Computed values

* LaCo2Al3 (Cmcm): r2SCAN meta-GGA V/N 17.0 Å3/atom
* LiAgRuCl6 (#163): r2SCAN meta-GGA V/N 21.8 Å3/atom
* La5GeBi2 (#62): r²SCAN+rVV10 V/N 32.8 Å3/atom
* SbICl8 (#76): r²SCAN+rVV10 V/N 28.6 Å3/atom; vs expt.: volume 29.48 Å³/atom (diffraction)